r2SCAN+SOC gives cubic Pt3Tl (Pm-3m) a density of states within about 0.4 eV of the Fermi level of 0.695 states/eV per atom.
AM05 predicts that tetragonal MnRu2Sn (P4/mmm) has a density of states within about 0.4 eV of the Fermi level of 0.538 states/eV per atom, a spin polarisation near the Fermi level of 48.56 % and a largest spin moment on one atom of 3.216 μB. As measured, MnRu2Sn (Fm-3m) has an ordered moment of 3.4 μB (for Mn, 15 K, neutron powder diffraction).
DFT-PBEsol predicts that monoclinic Y6Ge3Se2S (C2/m) has a density of states within about 0.4 eV of the Fermi level of 0.291 states/eV per atom.
DFT-PBEsol predicts that monoclinic Pd2AgAu (P2/m) has a density of states within about 0.4 eV of the Fermi level of 0.666 states/eV per atom, a highest zone-centre vibration of the computed cell of 209.7 cm⁻¹ and an energy of mixing from PdAg and PdAu in the R-3m structure of -14.89 meV/atom.
DFT-r2SCAN gives monoclinic Cu3InFe2S6 (C2) (remark: not the ground state) a density of states within about 0.4 eV of the Fermi level of 0.438 states/eV per atom, a spin polarisation near the Fermi level of -22.61 % and a largest spin moment on one atom of 3.491 μB.
optB88-vdW gives orthorhombic CaZn2Ge2 (Fmmm) a density of states within about 0.4 eV of the Fermi level of 0.286 states/eV per atom.
SOGGA11 gives monoclinic Mg2CdSc6In3 (C2/m) a density of states within about 0.4 eV of the Fermi level of 0.924 states/eV per atom.
DFT-HSE06 gives tetragonal LaRu2SiGeN (I4mm) a density of states within about 0.4 eV of the Fermi level of 0.219 states/eV per atom and a highest zone-centre vibration of the computed cell of 912.4 cm⁻¹.
DFT-PBEsol predicts that orthorhombic Mn2FeGe3 (Cmmm) has a density of states within about 0.4 eV of the Fermi level of 0.550 states/eV per atom, a spin polarisation near the Fermi level of -19.43 % and a largest spin moment on one atom of 1.940 μB.
WC predicts that tetragonal Zr4AuGa (I422) has a density of states within about 0.4 eV of the Fermi level of 1.199 states/eV per atom.
TM predicts that trigonal TaNb5S6 (P-31m) (+1% isotropic strain within the (0001) plane) has a density of states within about 0.4 eV of the Fermi level of 0.612 states/eV per atom, an energy relative to the unstrained cell of 2.509 meV/atom and a mean in-plane stress, positive in tension of 2.897 GPa.
AM05 gives Ga2NAs (Pmc21) a density of states within about 0.4 eV of the Fermi level of 0.057 states/eV per atom.
DFT-r2SCAN predicts that D019 Ni3Sn has a density of states within about 0.4 eV of the Fermi level of 0.788 states/eV per atom.
DFT-PBEsol predicts that monoclinic ordered ScTa0.5Nb0.5Se4 (C2) has a density of states within about 0.4 eV of the Fermi level of 0.188 states/eV per atom, a shear modulus (Hill average) of 30.80 GPa, a Young's modulus (Hill average) of 80.82 GPa, a Poisson's ratio (Hill average) of 0.312, a longitudinal speed of sound in a polycrystal of 4.261 km/s and a transverse speed of sound in a polycrystal of 2.227 km/s.
DFT (LDA) gives monoclinic CVMo (P2/m) a density of states within about 0.4 eV of the Fermi level of 0.520 states/eV per atom.
r2SCAN+SOC predicts that monoclinic Ag3Tl3Te4Se2 (C2/m) has a density of states within about 0.4 eV of the Fermi level of 0.559 states/eV per atom.
DFT-r2SCAN gives tetragonal Y4Rh4Pb3Si (I4mm) a density of states within about 0.4 eV of the Fermi level of 0.692 states/eV per atom, a highest zone-centre vibration of the computed cell of 286.7 cm⁻¹ and an energy of mixing from YRhSi and YRhPb in the P4/nmm structure of 40.42 meV/atom.
BEEF-vdW gives orthorhombic Sc4CuAgGa6 (Fmm2) a density of states within about 0.4 eV of the Fermi level of 0.564 states/eV per atom.
DFT (LDA) gives triclinic ordered Sr2Mg0.5Zn0.5AlIn2 (P1) a density of states within about 0.4 eV of the Fermi level of 0.412 states/eV per atom and an energy of mixing from Sr2MgAlIn2 and Sr2ZnAlIn2 in the Cm structure of 4.216 meV/atom.
DFT (LDA) predicts that Ca2RhAgN (P4/mmm) has a density of states within about 0.4 eV of the Fermi level of 0.391 states/eV per atom.
HISS predicts that monoclinic HgBe3S2Te2 (Cm) has a density of states within about 0.4 eV of the Fermi level of 0.140 states/eV per atom.
rVV10 predicts that monoclinic MnCoNi2Te8 (C2/m) (remark: not the ground state) has a density of states within about 0.4 eV of the Fermi level of 0.603 states/eV per atom, a spin polarisation near the Fermi level of -9.61 %, a shear modulus (Hill average) of 17.08 GPa, a Young's modulus (Hill average) of 45.38 GPa, a highest zone-centre vibration of the computed cell of 221.0 cm⁻¹ and a largest spin moment on one atom of 2.843 μB.
GFN1-xTB (tight binding) gives rhombohedral ordered Ge0.5Si5.5C (R3m) (under uniaxial strain of -2.4% in the [0001] direction, other dimensions fixed) a density of states within about 0.4 eV of the Fermi level of 0.116 states/eV per atom.
r2SCAN+D3(BJ) predicts that triclinic Ti3Te4S2 (P1) has a density of states within about 0.4 eV of the Fermi level of 0.559 states/eV per atom, a shear modulus (Hill average) of 16.48 GPa, a Young's modulus (Hill average) of 42.22 GPa, a highest zone-centre vibration of the computed cell of 364.3 cm⁻¹ and a Poisson's ratio (Hill average) of 0.281.